DFT results

tetragonal Pt<sub>5</sub>NiAs in P4/mmm
functional: PET-OMat-S (machine-learned potential)
B<sub>0</sub>: 198 GPa

Pb3STe2 in P-3m1
functional: r2SCAN
B<sub>0</sub>: 46 GPa

tetragonal Li<sub>2</sub>InBS<sub>4</sub> in I-4
functional: PET-OMAD-S (machine-learned potential)
B<sub>0</sub>: 50 GPa

tetragonal Pt<sub>5</sub>CuSi in P4/mmm, on the lattice of Pt5AgSi
functional: HSE06
B<sub>0</sub>: 180 GPa

monoclinic MnBPb in P2<sub>1</sub>/m
functional: PET-OMat-S (machine-learned potential)
B<sub>0</sub>: 49 GPa

Pt (platinum)
functional: EAM (force field)
B<sub>0</sub>: 281 GPa
experimental value: bulk modulus 278 GPa

double perovskite Sr2TiMoO6 in Fm-3m, no. 225
functional: HSE06
B<sub>0</sub>: 198 GPa

tetragonal BaYBi in I4/mmm
functional: PET-MAD-S 1.6 (machine-learned potential)
B<sub>0</sub>: 34 GPa